Calculations on monoclinic Rb2YScSe4 in P2/m, #10 ([001] axis strained uniaxially by -1.2%) with MS2 yield a calculated smallest valence-to-conduction band gap at the same k-point of 2.025 eV.
With DFT-r2SCAN, we obtain for monoclinic Cu2HgSiSeTe3 in Cm, #8 ([100] axis strained uniaxially by -2.4%) a min. optical phonon freq. at Γ (imag. as negative) of 34.30 1/cm.
With DFT-PBEsol, we obtain for Rb2ZnSe2 in Ibam a ΔE_f of -1.02 eV atom⁻¹.
With DFT-PBEsol, we obtain for tetragonal NiCuTe in P4/nmm, #129 (remark: without LO-TO splitting) a highest-frequency Γ mode without LO–TO splitting of 208 1/cm.
With DFT-PBEsol, we obtain for Y4ZnGe3 in P4/mmm a min. optical phonon freq. at Γ (imag. as negative) of 68.01 1/cm.
With DFT-PBEsol, we obtain for InGaAl2P4 in Amm2 a volume of 21.5 Å³ per atom.
Calculations on tetragonal V2Se in P4/nmm, #129 with optB88-vdW yield a DOS near E_F (about ±0.4 eV) of 0.807 states/eV per atom.
Calculations on B2 RuZr with WC yield a DOS near E_F (about ±0.2 eV) of 0.317 states/eV per atom and a ⟨v_F⟩ of 6.732 10⁵ m/s.
With SevenNet-l3i5 (machine-learned potential), we obtain for tetragonal Pb4CoCuAg2N2 in I4/mmm, #139 a K_0 of 62 GPa.
Calculations on NaRuO3 in P21/m with DFT-r2SCAN yield a mean bond length between the Na site and its 4 nearest neighbours of 2.412 Å.
With DFT-HSE06, we obtain for cubic PbZrF6 in Fm-3m, #225 a volume of 22.5 Å³ per atom.
Calculations on B2 PdAl ((001) in-plane biaxial strain of +2.4%) with HISS (remark: doubtful: the k-mesh, or the interpolation on it, may be too coarse; without LO-TO splitting) yield a highest-frequency Γ mode without LO–TO splitting of 220 1/cm.
With EAM (force field), we obtain for tetragonal PtPd2Al in I4/mcm, #140 (remark: doubtful) a G_VRH of 54.36 GPa, a Young's modulus E in the Hill approximation of 149.6 GPa, an elastic tensor component C11 of 245.6 GPa, an elastic tensor component C12 of 176.0 GPa, an elastic tensor component C13 of 179.1 GPa and an elastic tensor component C33 of 254.7 GPa.
With PET-OMAD-S (machine-learned potential), we obtain for tetragonal RuPdSi2 in P4/mmm, #123 a K_0 of 206 GPa.
With DD-RSH-CAM, we obtain for monoclinic Cd2MgHg2ZnS6 in Cm, #8 ((001)-plane biaxial strain: -3%, cell clamped out of plane) a calculated band gap of 2.44 eV.
Calculations on ilmenite-type LiNbO3 in R-3 with DFT-HSE06 yield a crystallographic density D_x of 4.415 g/cm³, an average nearest-neighbor distance of 1.930 Å, an a-axis lattice constant of 5.194 Å, a unit cell dimension c of 14.28 Å and a closest interatomic contact involving niobium of 1.875 Å. In the lab, it shows a = 5.212, c = 14.356 Å (powder, Powder X-ray Rietveld refinement). In the lab, LiNbO3 (trigonal 3m, R3c) shows a density of 4.64 g/cm³ (single crystal).